Simulation summary

ordered VMoGe₁.₅Si₂.₅ [#38] was studied in revTPSS (remark: doubtful: it includes the strain energy of another functional's geometry), where its formation energy from the elements equals -0.5 eV per atom.
Within GGA-PBEsol, Pt₃PdZn₄ [#25] (+1.5% (001) biaxial strain) is found to have a maximum first-shell bond length around palladium of 2.791 Å and a strain along the (001) plane normal of -2.158 %.
Within GGA-PBEsol, barium disilicide (BaSi₂) [#191] is found to have an a of 4.102 Å, a c of 5.014 Å, a density of 4.398 g cm⁻³ and a mean distance to the closest neighbouring atom of 2.728 Å. As measured, it has a = 4.39, c = 4.83 Å (diffraction). As measured, BaSi2 (orthorhombic BaSi2 type, Pnma) has a density of 3.68 g/cm³.
Within r2SCAN+rVV10, Cr2OSI2 [Pmm2] is found to have a total magnetic moment per atom of 1.0 μB per atom.
rock-salt ScS [Fm-3m] was studied in GGA-PBEsol, where its density of states N(E) averaged over approximately E_F ± 0.2 eV equals 0.504 states/eV per atom and its mean magnitude of the group velocity on the Fermi surface equals 7.556 10⁵ m/s.
Within LAK, NiPt [#166] is found to have a density of states N(E) averaged over approximately E_F ± 0.2 eV of 0.396 states/eV per atom, a mean magnitude of the group velocity on the Fermi surface of 7.153 10⁵ m/s, a near-E_F spin polarization of -20.52 % and a maximum local spin moment of 1.099 μB. Measurements on Ni0.5Pt0.5 (alloy, Fm-3m) find an ordered moment of 0.28 μB (for Ni, magnetic diffuse neutron scattering).
indium monoselenide (InSe) [#58] was studied in GGA-PBEsol, where its min. optical phonon freq. at Γ (imag. as negative) equals 35.76 1/cm.
RbAgO [#139] (fixed CsAgO cell) was studied in HSE06@PBE, where its calculated minimum direct energy gap equals 2.924 eV.